According to hybrid DFT (HSE06), LaSiO in R-3m has a calculated smallest direct gap of 1.243 eV. At the DFT (r2SCAN) level, ThSeF<sub>2</sub> in Pmmn (cell parameters taken from ThSF<sub>2</sub>) shows a calculated smallest direct gap of 2.663 eV. According to vdW-DF-cx, C18H10Cl2O2S2 in P-1 (at 0.5 GPa) has a calculated smallest direct gap of 1.280 eV. Experimentally, C18H10Cl2O2S2 (P-1) at ambient pressure has an optical gap of 2.08 eV (295 K, optical spectroscopy). At the hybrid DFT (HSE06) level, Sn<sub>2</sub>CaS<sub>3</sub> in P-3m1 shows a calculated smallest direct gap of 0.893 eV, a shear modulus (Hill average) of 34.06 GPa, a Young's modulus (Hill average) of 85.77 GPa, an elastic constant C11 of 100.3 GPa, an elastic constant C12 of 32.30 GPa and an elastic constant C13 of 43.61 GPa. At the hybrid DFT (HSE06) level, Nb<sub>2</sub>MgO<sub>5</sub> in Cmcm shows a calculated smallest direct gap of 1.286 eV. At the hybrid DFT (HSE06) level, Ga<sub>8</sub>N<sub>7</sub>Sb in I-42m (remark: doubtful) shows a calculated smallest direct gap of 0.369 eV. At the hybrid DFT (HSE06) level, PtZr<sub>2</sub>S<sub>6</sub> in P-3m1 shows a calculated smallest direct gap of 1.994 eV. According to evGW0@PBEsol, AlIn<sub>5</sub>P<sub>5</sub>As in P3m1 has a calculated smallest direct gap of 1.085 eV. According to DFT (LDA), C<sub>28</sub>H<sub>26</sub>Sn<sub>2</sub> in P-1 has a calculated smallest direct gap of 0.940 eV. At the r2SCANh level, AlCsTe<sub>2</sub> in Ama2 shows a calculated smallest direct gap of 3.191 eV. At the DFT-PBEsol level, MgSiO<sub>3</sub> in P2<sub>1</sub>/c ((100) in-plane biaxial strain of +2%) shows a calculated smallest direct gap of 4.635 eV. As measured, unstrained MgSiO3 (enstatite, Pbca) has a band gap of 8.8 eV (300 K, normal-incidence specular reflectance). According to hybrid DFT (HSE06), Al<sub>4</sub>NP<sub>2</sub>As in P3m1 has a calculated smallest direct gap of 0.510 eV. At the hybrid DFT (HSE06) level, RbSeO<sub>2</sub>F in P2<sub>1</sub>/m shows a calculated smallest direct gap of 4.888 eV. At the hybrid DFT (HSE06) level, zinc-blende ZnPo shows a calculated smallest direct gap of 0.413 eV, a shear modulus (Hill average) of 19.28 GPa, a Young's modulus (Hill average) of 49.93 GPa, an elastic constant C11 of 57.43 GPa, an elastic constant C12 of 32.11 GPa and an elastic constant C44 of 25.56 GPa. According to revPBE0, In<sub>6</sub>TeSe<sub>2</sub>S<sub>3</sub> in P3m1 ([11-20] axis strained by -3%, remaining dimensions unchanged) (remark: doubtful) has a calculated smallest direct gap of 1.223 eV. At the GLLB-SC level, a freestanding sheet of Ge<sub>2</sub>SeTe (uniaxial strain of +3% parallel to the shortest primitive vector, no Poisson relaxation) shows a calculated smallest direct gap of 1.381 eV.